First-principles data

We ran BEEF-vdW on hexagonal HoMnO₃ (P6₃cm) and found that its volume is 13 A^3/atom. Measurements on it find a volume of 12.43 Å³/atom (diffraction).